Computed values

When La6Sb3AsSe2 (space group C2/m) is calculated with r2SCAN+rVV10, the electronic DOS at the Fermi energy is 0.35 per eV per atom.

When CdCu2 Laves phase (space group P63/mmc) is calculated with r2SCAN meta-GGA, the NN Cu–Cu separation is 2.46 Å and the NN Cu–Cd separation is 2.87 Å.

When AmCl6Cu (space group C2/m) is calculated with r2SCAN+rVV10, the average electron effective mass is 2.00 m0.

We ran r2SCAN meta-GGA on G-phase Ni16Sc6Si7 and found that its intraband plasma frequency is 2.76 eV, its rms band velocity at the Fermi level is 2.41 ×10⁵ m/s, its figure of merit ρ_0λ is 17.3 ×10⁻¹⁶ Ω m² and its degree of spin polarization of the current is 1 %.

We ran r2SCAN+U on CuMn2O5 (space group C2/c) and found that its average volume per atom is 9.7 A^3/atom.

We ran r2SCAN+rVV10 on BaCaZnTe3 (space group Cmcm) and found that its band-gap shift per unit pressure is -84.2 meV/GPa, its calculated band gap volume deformation potential is 2.60 eV, its calculated derivative of the smallest direct gap with respect to ln V is 1.50 eV and its bulk modulus B is 30.9 GPa.

When Cl7CsTi2 (space group P2/c) is calculated with r2SCAN+U+rVV10, the bulk modulus B is 21 GPa.

We ran r2SCAN meta-GGA on PTeY (space group Pnma) and found that its m_e*[100] is 0.24 m0, its electron effective mass along b is 0.63 m0 and its effective electron mass in the c direction is 3.1 m0.

We ran r2SCAN meta-GGA on Sc2CoGa (space group Fm-3m) and found that its elastic constant C11 is 143 GPa, its elastic constant C12 is 67.2 GPa and its elastic constant C44 is 76.9 GPa.

When FI2In (space group Immm) is calculated with r2SCAN+rVV10, the energy above hull (E_hull) is 22 meV atom⁻¹, the energy of cohesion is 2.94 eV atom⁻¹, the mass per unit volume is 5.27 g cm⁻³ and the ΔH_f (incl. SOC) is -1.326 eV atom⁻¹.

We ran HSE06 hybrid DFT on DyRb2S4Tb (space group P2/m) (remark: 4f levels left out) and found that its calculated band gap E_g is 3.18 eV.

We ran HSE06 hybrid DFT on cubic BaTiO3 (space group Pm-3m) and found that its calculated band gap E_g is 3.22 eV. Experiment gives it a band gap of 3.41 eV (thermal gap from high-temperature equilibrium conductivity (above 600 C), conductivity minimum vs PO2).

We ran r2SCAN+rVV10 on SrZnSb2 (space group Pnma) and found that its average Bader volume of Sr is 20.1 Å^3, its average Bader volume of Zn is 16.9 Å^3 and its average Bader volume of Sb is 36.7 Å^3.

We ran r2SCAN meta-GGA on TaMnB2 (space group Pnma) and found that its unsigned on-site spin magnetic moment (Mn, w/ SOC) is 1.60 Bohr magnetons.

We ran r2SCAN meta-GGA on CaCo2Zn (space group R3m) and found that its unscreened Drude plasma frequency ħω_p is 4.17 eV, its lowest of the three principal unscreened plasma energies is 2.45 eV, its lowest-energy plasmon is 12.07 eV, its absorptance averaged over the solar spectrum in the opaque limit is 46 %, its fraction of daylight transmitted by a 10-nm-thick film is 29 % and its spectral width of the hyperbolic regime is 0.00 eV.

We ran r2SCAN meta-GGA on Al3Ge2Hf3Ni (space group P-62m) and found that its abs(C_Q) for Ni is 14.7 MHz, its highest Ni NQR frequency is 7.37 MHz, its V_zz at the Al nucleus is -1.64 ×10²¹ V/m², its asymmetry parameter η of the Al EFG tensor is 0.67, its abs(C_Q) for Al is 5.82 MHz and its highest Al NQR frequency is 1.62 MHz.

When Cu3Ge4InSr2 (space group P-4m2) is calculated with r2SCAN meta-GGA, the dip position in the reflection spectrum is 580 nm and the reflectance R(λ_dip) is 43 %.

When KN2Pa (space group R-3m) is calculated with r2SCAN meta-GGA, the 3p orbital population per K atom (occupied states) is 6.0, the DOS-weighted average of E − E_VBM over occupied K 3p states is -13.96 eV, the 6d orbital population per Pa atom (occupied states) is 2.0, the DOS-weighted average of E − E_VBM over occupied Pa 6d states is -2.25 eV, the 5f orbital population per Pa atom (occupied states) is 1.6 and the DOS-weighted average of E − E_VBM over occupied Pa 5f states is -1.05 eV.

When Ag3Al2Ga8 (space group C2/m) is calculated with r2SCAN meta-GGA, the spectral width of the hyperbolic regime is 0.00 eV and the mean ε2 over 800–2500 nm (interband only, no Drude term) is 82.

When NbRh2Ti5 (space group I4/mmm) is calculated with r2SCAN meta-GGA, the bulk modulus B is 161 GPa.

When Cs2AgF4 (space group I4/mmm) is calculated with r2SCAN meta-GGA, the average volume per atom is 20.9 A^3/atom. Experiment gives Cs2AgF4 (I4/mmm) a volume of 21.27 Å³/atom (diffraction).

When FeNiPd4 (space group Cmmm) is calculated with r2SCAN meta-GGA, the 3d orbital population per Fe atom (occupied states) is 6.4, the occupied Fe 3d band centre relative to E_F is -4.06 eV, the 3d orbital population per Ni atom (occupied states) is 8.7, the occupied Ni 3d band centre relative to E_F is -2.10 eV, the 4d orbital population per Pd atom (occupied states) is 9.3 and the occupied Pd 4d band centre relative to E_F is -3.05 eV.

We ran r2SCAN meta-GGA on Mo4PdV5 (space group P4/mmm) and found that its V_zz at the Pd nucleus is -4.04 ×10²¹ V/m², its asymmetry parameter η of the Pd EFG tensor is 0.00, its abs(C_Q) for Pd is 64.5 MHz and its highest Pd NQR frequency is 19.4 MHz.

When Li3Cr2PuS6 (space group C2/m) is calculated with r2SCAN shifted to the HSE06 gap, the refractive index at 589 nm approximately along c* is 2.59, the refractive index at 589 nm in a direction 9° from the a axis is 2.91 and the n_b(589 nm) is 3.15.

We ran r2SCAN meta-GGA on In3Pd2Sc3 (space group P-62m) (remark: metallic, and in good metals electrons carry most of the heat) and found that its bulk/shear modulus ratio is 2.19, its v_l is 4.59 km s⁻¹, its transverse elastic wave velocity v_t is 2.45 km s⁻¹, its mean sound speed is 2.73 km s⁻¹, its Debye temp. is 298 K and its minimum lattice contribution to the thermal conductivity is 0.71 W/m-K.

When Nb3SeBr6Cl (space group P3m1) is calculated with r2SCAN+rVV10, the average electron effective mass is 3.00 m0.

When C2FeLaMn (space group I-4m2) is calculated with r2SCAN meta-GGA, the R at λ = 450 nm is 42 %, the R at λ = 550 nm is 48 %, the R at λ = 633 nm is 55 % and the R at λ = 650 nm is 55 %.

When C8H16CuN8Pt (space group P-1) is calculated with r2SCAN+rVV10 shifted to the HSE06 gap, the RI at 589 nm (47° from the c axis) is 1.62, the n (λ = 589 nm, E at 23° to b) is 1.73 and the RI at 589 nm (44° from the c axis) is 1.78.

We ran r2SCAN+rVV10 on GaSbSe5Sr2 (space group Cmc21) and found that its rigidity modulus is 22.2 GPa, its Young's modulus is 57.2 GPa, its transverse contraction ratio is 0.29, its mass per unit volume is 5.25 g cm⁻³, its bulk modulus B is 44.9 GPa and its universal anisotropy index A^U is 1.1.

We ran r2SCAN meta-GGA on Ho2(C2O4)(HPO3)2·4H2O (space group P-1) and found that its average Bader charge of Ho is 2.33 e, its average Bader charge of H is 0.39 e, its average Bader charge of C is 1.76 e, its average Bader charge of P is 3.67 e and its average Bader charge of O is -1.39 e.

When MnTa2Te6 (space group C2/m) is calculated with r2SCAN+rVV10, the electronic DOS at the Fermi energy is 0.41 per eV per atom.

When K2NaLiI4 (space group Imma) is calculated with r2SCAN+rVV10, the NN Li–I separation is 3.12 Å, the NN Na–I separation is 3.21 Å and the NN K–I separation is 3.41 Å.